Computed values

Q: What does PBE give for AlNbO4 (Cmmm) (+2% axial strain in the [001] direction) (remark: without LO-TO splitting)?
A: The highest zone-center phonon is 803 cm-1.

Task: estimate the GFN1-xTB (tight binding) result for B2NAs (P-6m2) (remark: doubtful: it relaxed to a cell whose proportions differ from the given one's by over 8%).
Answer: volume 12.3 Å³/atom

Q: What does r²SCAN give for Y2Sc2InGa2N7 (Imm2) (+2% (010) biaxial strain, out-of-plane dimension fixed)?
A: The hole mass (harmonic mean over directions) is 0.449 m_e and the mean in-plane stress, positive in tension is 8.438 GPa.

Task: estimate the r²SCAN result for Lu2O3 (R-3c).
Answer: hole mass (harmonic mean over directions) 1.425 m_e

Q: What does MACE-MPA-0+D3(BJ) (machine-learned potential) give for LiInSn2O6 (Pmm2) (remark: without LO-TO splitting)?
A: The highest zone-center phonon is 697 cm-1.

Q: What does HSE06 give for Cd2SeSO8 (Amm2)?
A: The calculated smallest direct gap is 4.516 eV.

Q: What does PBE give for LiW2O4 (Fd-3m)?
A: The density of states within about 0.4 eV of the Fermi level is 0.395 states/eV per atom.

Q: What does PBE give for TaSbSe5 (Pm)?
A: The density is 4.277 g/cm³, the mean distance to the nearest neighbour is 2.511 Å, the lattice constant a is 6.987 Å, the lattice constant b is 3.921 Å, the lattice constant c is 10.00 Å and the β of the conventional cell is 98.91 °.

Q: What does PBEsol give for Zn3CdF8 (Pm-3m)?
A: The electron effective mass is 0.37 m_e.

Q: What does PBEsol give for EuAgBi (P63/mmc) (biaxially strained by +2% in the (0001) plane)?
A: The magnetic moment is 2.32 μB/atom.

Q: What does PBE give for K2BiNbO6 (Fm-3m)?
A: The volume is 14.0 Å³/atom.

Task: estimate the r²SCAN result for In6SbAs5 (P3m1).
Answer: density 5.539 g/cm³, mean distance to the nearest neighbour 2.657 Å, lattice constant a 4.373 Å, lattice constant c 21.45 Å and mean distance from the Sb site to its 4 nearest neighbours 2.781 Å

Task: estimate the PBE result for MgZn3O4 (Pm) (shear strain of +4.5% between the [100] and [001] directions).
Answer: hole mass (harmonic mean over directions) 0.657 m_e, energy relative to the unstrained cell 3.010 meV/atom and shear stress 1.737 GPa

Task: estimate the LDA result for YGa2Al3N6 (Cm).
Answer: electron effective mass 0.26 m_e

Q: What does PBE give for MgLa2TiO6 (P21/c) (+2% uniaxial strain along [100])?
A: The energy relative to the unstrained cell is 3.240 meV/atom and the uniaxial stress, positive in tension is 4.257 GPa.

Task: estimate the PET-OMat-S (machine-learned potential) result for CoMg2 (P-3m1).
Answer: bulk modulus 55 GPa

Q: What does LAK give for Pb3Ti2SnO9 (Pm) (remark: doubtful)?
A: The hole mass (harmonic mean over directions) is 0.684 m_e.

Q: What does PBE give for InB3P4 (R3m)?
A: The formation energy is -0.15 eV/atom.

Task: estimate the GFN1-xTB (tight binding) result for Ga3AlN4 (Pm) (shear strain of +3% between the [010] and [001] directions).
Answer: energy relative to the unstrained cell 1.960 meV/atom and shear stress 1.633 GPa

In the lab, FeF2 (P42/mnm) shows a C11 of 126.5 GPa (1.5 K), a C12 of 92.75 GPa (298 K), a C13 of 93 GPa (at 1.5 K) and a C33 of 173.2 GPa (298 K).
Q: What does PBEsol give for FeF2 (P42/mnm) (remark: not the ground state; doubtful: differences from other cells or methods may come from unequal k-meshes, smearings or other settings)?
A: The shear modulus (Hill average) is 35.64 GPa, the Young's modulus (Hill average) is 96.69 GPa, the elastic constant C11 is 163.5 GPa, the elastic constant C12 is 131.4 GPa, the elastic constant C13 is 89.19 GPa and the elastic constant C33 is 114.6 GPa.

Task: estimate the r²SCAN result for GaAl2As2Sb (P3m1).
Answer: lattice constant a 4.130 Å, lattice constant c 10.15 Å, density 4.379 g/cm³ and mean distance to the nearest neighbour 2.490 Å

Experimentally, BaSrTi2O6 (alloy, Pm-3m) has a smallest direct gap of 3.96 eV (film, optical transmittance).
Q: What does GLLB-SC give for BaSrTi2O6 (P4/mmm) (+1% [001] uniaxial strain, lateral dimensions fixed)?
A: The calculated smallest direct gap is 3.883 eV.

Measurements on CuInO2 (R-3m) find a volume of 13.60 Å³/atom (diffraction).
Q: What does PBEsol give for 2H-CuInO2 (P63/mmc)?
A: The volume is 13.5 Å³/atom.

Task: estimate the PBE result for WNb2C3 (P-3m1) (+2% (0001) biaxial strain, out-of-plane dimension fixed) (remark: doubtful).
Answer: energy relative to the unstrained cell 19.25 meV/atom